Calculated properties

| compound | symmetry | system | measured | theory | result |
|---|---|---|---|---|---|
| AgCuNiSn | #6 | (2,2) superlattice | - | PBEsol | volumetric mass density 9.775 g/cm^3; average distance from each atom to its closest neighbor 2.650 Å; length of lattice vector a 4.972 Å; cell length b 4.360 Å; length of lattice vector c 5.468 Å; angle between the a and c axes of the conventional cell 90.91 degrees |
| α-titanium | - | - | density = 4.49 g/cm³ (given as specific gravity), a = 2.951 Å (alpha, hcp, powder, XRD) | PBE | volumetric mass density 4.570 g/cm^3; average distance from each atom to its closest neighbor 2.878 Å; length of lattice vector a 2.939 Å; length of lattice vector c 4.650 Å; average nearest-neighbor distance around Ti (CN = 12) 2.909 Å |
| Tl$_{2}$AlGaSe$_{2}$Te$_{2}$ | #160 | (2,2) superlattice | - | PBE+D3(BJ) | volumetric mass density 6.404 g/cm^3; average distance from each atom to its closest neighbor 2.652 Å; length of lattice vector a 4.067 Å; length of lattice vector c 99.78 Å; average nearest-neighbor distance around Ga (CN = 4) 2.584 Å; average nearest-neighbor distance around Al (CN = 4) 2.562 Å |
| NiRuGeSi | #1 | (4,4) superlattice | - | PBE | volumetric mass density 8.217 g/cm^3; average distance from each atom to its closest neighbor 2.390 Å; length of lattice vector a 4.683 Å; cell length b 4.733 Å; length of lattice vector c 9.502 Å; average nearest-neighbor distance around Ru (CN = 13) 2.735 Å |
| YAl$_{2}$SiGe | #156 | (3,3) superlattice | - | PBEsol | volumetric mass density 4.052 g/cm^3; average distance from each atom to its closest neighbor 2.595 Å; length of lattice vector a 4.204 Å; length of lattice vector c 19.56 Å; average nearest-neighbor distance around Ge (CN = 4) 2.528 Å; average nearest-neighbor distance around Si (CN = 4) 2.504 Å |
| TaVC$_{2}$ | #44 | - | - | PBEsol | volumetric mass density 10.32 g/cm^3; average distance from each atom to its closest neighbor 2.142 Å; length of lattice vector a 2.945 Å; cell length b 5.523 Å; length of lattice vector c 5.061 Å; average nearest-neighbor distance around C (CN = 6) 2.186 Å |
| In$_{3}$Ga$_{3}$P$_{5}$As | #8 | (2,2) superlattice | - | PBEsol | volumetric mass density 4.695 g/cm^3; average distance from each atom to its closest neighbor 2.425 Å; length of lattice vector a 6.964 Å; cell length b 12.06 Å; length of lattice vector c 13.39 Å; angle between the a and c axes of the conventional cell 99.99 degrees |
| Hg$_{2}$MgZnSe$_{2}$Te$_{2}$ | #25 | (2,2) superlattice | - | PBE | volumetric mass density 6.053 g/cm^3; average distance from each atom to its closest neighbor 2.661 Å; length of lattice vector a 4.434 Å; cell length b 4.463 Å; length of lattice vector c 25.07 Å; average nearest-neighbor distance around Zn (CN = 4) 2.619 Å |
| SnPtSSeTe$_{2}$ | #156 | (1,1) superlattice | - | PBE+D3(BJ) | volumetric mass density 7.974 g/cm^3; average distance from each atom to its closest neighbor 2.687 Å; length of lattice vector a 3.946 Å; length of lattice vector c 10.50 Å; average nearest-neighbor distance around Pt (CN = 6) 2.621 Å; average nearest-neighbor distance around Sn (CN = 6) 2.810 Å |
| MgCd$_{3}$Se$_{2}$S$_{2}$ | #35 | (1,1) superlattice | - | PBE | volumetric mass density 4.468 g/cm^3; average distance from each atom to its closest neighbor 2.548 Å; length of lattice vector a 8.490 Å; cell length b 8.505 Å; length of lattice vector c 6.007 Å; average nearest-neighbor distance around S (CN = 4) 2.560 Å |
| LiAuPdO$_{2}$ | #44 | - | - | PBE | volumetric mass density 8.767 g/cm^3; average distance from each atom to its closest neighbor 2.076 Å; length of lattice vector a 2.991 Å; cell length b 4.442 Å; length of lattice vector c 9.759 Å; average nearest-neighbor distance around Au (CN = 2) 2.258 Å |
| hcp Ir | P63/mmc | - | Ir (fcc, Fm-3m): density = 22.5 g/cm³ (293 K) | PBEsol | volumetric mass density 22.56 g/cm^3; average distance from each atom to its closest neighbor 2.708 Å; length of lattice vector a 2.722 Å; length of lattice vector c 4.410 Å; average nearest-neighbor distance around Ir (CN = 12) 2.715 Å |
| Ta$_{2}$NbVC$_{4}$ | #187 | (2,2) superlattice | - | PBE | volumetric mass density 10.35 g/cm^3; average distance from each atom to its closest neighbor 2.227 Å; length of lattice vector a 3.015 Å; length of lattice vector c 22.57 Å; average nearest-neighbor distance around Nb (CN = 6) 2.266 Å; average nearest-neighbor distance around V (CN = 6) 2.170 Å |
| Ag$_{2}$YInTe$_{4}$ | #17 | (2,2) superlattice | - | LDA | volumetric mass density 5.879 g/cm^3; average distance from each atom to its closest neighbor 2.743 Å; length of lattice vector a 6.433 Å; cell length b 12.98 Å; length of lattice vector c 6.288 Å; average nearest-neighbor distance around In (CN = 4) 2.777 Å |
| LaScTaNbO$_{8}$ | #8 | (2,2) superlattice | - | PBEsol | volumetric mass density 6.110 g/cm^3; average distance from each atom to its closest neighbor 1.971 Å; length of lattice vector a 14.93 Å; cell length b 3.885 Å; length of lattice vector c 11.01 Å; angle between the a and c axes of the conventional cell 94.21 degrees |
| MoWRu4Co2 | P-6m2 | 1 + 1 superlattice | - | PBE | volumetric mass density 12.11 g/cm^3; average distance from each atom to its closest neighbor 2.609 Å; length of lattice vector a 2.733 Å; length of lattice vector c 17.00 Å; average nearest-neighbor distance around Mo (CN = 12) 2.725 Å; average nearest-neighbor distance around W (CN = 12) 2.733 Å |